niobium phosphide (NbP) (space group #109), (110) face, 4.7 Å thick film; LDA; computed band gap: 0.00 eV [measured: bulk NbP (non-centrosymmetric tetragonal, I41md): band gap = 0 eV (metallic, no gap)]
orthorhombic cesium lead bromide(010) slab (space group #62), 9.1 Å thick film; PBEsol; specific surface energy: 0.18 J m⁻²
Na2Li2TaNb3O12 (space group #146); MACE-MPA-0 (machine-learned potential) (remark: doubtful: the cell and its end members may not have kept one structure); ΔH_mix relative to NaLiNb2O6 (R3) and NaLiTa2O6 (R3): -2.062 meV atom⁻¹
dizirconium silicide (Zr2Si) (space group #140), (100) face, 6.6 Å thick film; PBEsol; computed band gap: 0.00 eV [measured: bulk Zr2Si (tetragonal, I4/mcm): band gap = 0 eV (metallic, no gap)]